{"formula": "Rh2Si (101) surface", "sg": "Pnma", "case": "outer planes as cut: Rh/Rh/Si/Si at depths of 0.0/0.2/0.5/1.5 Å, axes: 5.5 × 3.9 × 7.4 Å", "xc": "rev-vdW-DF2", "remark": "not checked against measurements", "vacuum work function [eV]": 4.79}
{"formula": "dinickel silicide (102) surface", "sg": "Pnma", "case": "outer planes as cut: Ni/Ni/Ni2/Ni2 at depths of 0.0/0.5/0.9/1.2 Å, axes: 5.0 × 3.7 × 7.0 Å", "xc": "r²SCAN+rVV10//rev-vdW-DF2", "remark": "not checked against measurements", "vacuum work function [eV]": 4.57, "experimental value": "Ni2Si (Pnma): work function 4.94 eV"}
{"formula": "TiN", "sg": "Fm-3m", "case": "(331) surface, unreconstructed, vicinal to N-ended (111), second lowest-energy edge termination in PBEsol at midway chemical potentials, whose least coordinated atom is N with 2 neighbours, with 0.33 more N atoms per period than the crystal and its terraces would have", "xc": "DFT (PBEsol)", "remark": "not checked against measurements", "vacuum work function [eV]": 7.42, "experimental value": "TiN (Fm-3m): work function 4.7 eV"}
{"formula": "aluminum", "sg": "Fm-3m", "case": "(11 -1 1) free surface, non-reconstructed, misoriented from the (100) plane", "xc": "RPBE on rescaled PBEsol geometries", "remark": "not checked against measurements", "vacuum work function [eV]": 4.15}
{"formula": "W", "sg": "Im-3m", "case": "(7 7 -2) surface, unreconstructed, vicinal to (110)", "xc": "RPBE on rescaled PBEsol geometries", "remark": "not checked against measurements", "vacuum work function [eV]": 4.38}
{"formula": "VSi2", "sg": "P6222", "case": "(11-21) surface, outer planes as cut: VSi2/VSi2/VSi/Si at depths of 0.0/0.4/0.7/0.8 Å", "xc": "r²SCAN+rVV10//rev-vdW-DF2", "remark": "not checked against measurements", "vacuum work function [eV]": 4.52, "experimental value": "VSi2 (P6422): work function 4.63 eV (photoemission in ultrahigh vacuum)"}
{"formula": "tantalum (110) surface with a quarter of its top-layer atoms replaced by silicon", "xc": "DFT (PBEsol)", "remark": "the added element's arrangement is assumed", "vacuum work function [eV]": 4.38}
{"formula": "titanium trialuminide (101) surface", "sg": "I4/mmm", "case": "outer planes as cut: Ti/Al/Al/Al at depths of 0.0/0.9/1.8/2.6 Å, axes: 3.8 × 3.8 × 8.6 Å", "xc": "RPBE//rev-vdW-DF2", "remark": "not checked against measurements", "vacuum work function [eV]": 3.00}